crystal & symmetry & experiment & theory & volume per atom [Å³/atom] \\
\hline
ScZrSiP & Pmmn, No. 59 & - & DFT (r2SCAN) & 18 \\
Li2Tl & R-3m & - & DFT (r2SCAN) & 22 \\
LiMnO₂ & C2/c, No. 15 & LiMnO2 (Pmmn): volume 9.17 Å³/atom (diffraction) & DFT (r2SCAN) & 9 \\
Li₅CuO₃ & Immm, No. 71 & - & DFT (r2SCAN) & 9 \\
CdMn₂O₄ & I4₁/a, No. 88 & - & r2SCAN+U & 12 \\
SrMgAl & Pnma, No. 62 & - & DFT (r2SCAN) & 29 \\
Li4Br3Cl & Pm & - & r2SCANh & 24 \\
La₃ReN₅ & I4/mcm, No. 140 & - & DFT (r2SCAN) & 16 \\
Li₂ZrBr₄Cl₂ & Cc, No. 9 & - & DFT (r2SCAN) & 27 \\
TiGeSe3 & P-1 & - & r2SCAN+rVV10 & 23 \\
LiAg₂VO₄ & Pc, No. 7 & - & r2SCAN+rVV10 & 13 \\
MnTiCl₄ & C2/c, No. 15 & - & r2SCAN+U & 24 \\
Sr₃MoO₆ & R-3, No. 148 & - & DFT (r2SCAN) & 15 \\
Ba₃SiO₃ & P4₂/mcm, No. 132 & - & DFT (r2SCAN) & 22 \\
Li₂Rh₄ZnGa & R-3m, No. 166 & - & DFT (r2SCAN) & 13 \\
Gd₂CF₂ & P-3m1, No. 164 & - & hybrid DFT (HSE06) & 16 \\
Ba2PbBiO6 & Fm-3m & - & DFT (r2SCAN) & 16 \\
LuBr₃ & R-3, No. 148 & - & DFT-PBE & 40 \\
CoPd₂Pt₂ & I4/mmm, No. 139 & - & DFT (r2SCAN) & 14 \\
wadeite-type Rb₂TiSi₃O₉ & - & volume 13.65 Å³/atom (diffraction) & DFT (r2SCAN) & 14 \\
EuIr₂B₂ & Fddd, No. 70 & volume 14.99 Å³/atom (diffraction) & DFT (r2SCAN) & 15 \\
ilmenite-type NiMnO3 & R-3 & - & r2SCAN+U+rVV10 & 9 \\
cubic RuSe₂ & - & volume 17.41 Å³/atom (diffraction) & DFT (r2SCAN) & 18 \\
LaMgTl & P6₃mc, No. 186 & LaMgTl (P-62m): volume 28.07 Å³/atom (diffraction) & DFT-PBE & 29 \\
MgRh₂H₅ & I4mm, No. 107 & - & DFT (r2SCAN) & 8 \\
TiMnPt₂ & Fm-3m, No. 225 & - & DFT (r2SCAN) & 15 \\
Ra₂CdAs₂ & Cmc2₁, No. 36 & - & r2SCAN+rVV10 & 35 \\
Nb₂Pb₂C & P-3m1, No. 164 & - & DFT (r2SCAN) & 21 \\
HBr₂ & P2₁/c, No. 14 & - & r2SCAN+rVV10 & 25 \\
CeCoCu & Pnma, No. 62 & - & DFT (r2SCAN) & 16 \\
BaNbN₂ & P4/nmm, No. 129 & - & DFT (r2SCAN) & 17 \\
Na₂Ag₂F₉ & C2/m, No. 12 & - & DFT (r2SCAN) & 13 \\